Calculated properties

Q: What does HSE03 give for LaTaN2O (Fmmm, orthorhombic) (-3% uniaxial strain along [100])?
A: The theoretical E_g^dir is 1.470 eV.
In the lab, unstrained LaTaN2O (alloy, Imma) shows a band gap of 2.0 eV (optical measurement).

Task: estimate the DFT-PBEsol result for Pb3Sn2O7 (R-3c, rhombohedral).
Answer: theoretical E_g^dir 2.260 eV

Q: What does DFT (LDA) give for bcc Ar (Im-3m)?
A: The theoretical E_g^dir is 8.364 eV.
Experimentally, Ar (Fm-3m) has a band gap of 14.2 eV (exciton series limit in absorption and reflection).

Q: What does GW (G0W0@HSE06) give for BaPb2Te3 (P-3m1, trigonal) (+1% biaxial strain in the (0001) plane)?
A: The theoretical E_g^dir is 1.942 eV and the median ħω of optical transitions is 3.582 eV.

Q: What does hybrid DFT (HSE06) give for K2TeCl4I2 (I4/mmm, tetragonal)?
A: The theoretical E_g^dir is 2.747 eV.

Task: estimate the DSH result for C22H18N2O2S4 (P21/c) (at 2 GPa).
Answer: theoretical E_g^dir 2.893 eV

Task: estimate the hybrid DFT (HSE06) result for LaGaTeSe (Pm, monoclinic).
Answer: theoretical E_g^dir 1.304 eV

Task: estimate the DFT (r2SCAN) result for Bi2O2S (Pnnm) (+1% biaxial strain in the (100) plane).
Answer: theoretical E_g^dir 1.574 eV

Task: estimate the hybrid DFT (HSE06) result for ZnPb4S4Se (R3m).
Answer: theoretical E_g^dir 1.279 eV

Task: estimate the HSE06+D3(BJ) result for Bi6S2Te7 (C2/m) (-4.5% biaxial strain in the (100) plane).
Answer: theoretical E_g^dir 1.058 eV

Q: What does DFT (LDA) give for LuOBr (Pmmn, orthorhombic) (on the lattice of ScOBr)?
A: The theoretical E_g^dir is 3.976 eV.

Q: What does HSE06+D3 give for SbNS2Cl6 (Immm, orthorhombic) (at 4 GPa)?
A: The theoretical E_g^dir is 2.411 eV.

Q: What does mTASK give for 2H-CuAlO2 (+1.6% uniaxial strain along [11-20])?
A: The theoretical E_g^dir is 3.333 eV.

Task: estimate the hybrid DFT (HSE06) result for Ba2AlSnP (P21/m).
Answer: theoretical E_g^dir 0.834 eV

Q: What does DFT (r2SCAN) give for SrCaSn4O10 (P1)?
A: The theoretical E_g^dir is 2.418 eV.

Q: What does hybrid DFT (HSE06) give for ZnSnSSe (P63mc) (+0.5% biaxial strain in the (0001) plane)?
A: The theoretical E_g^dir is 1.436 eV.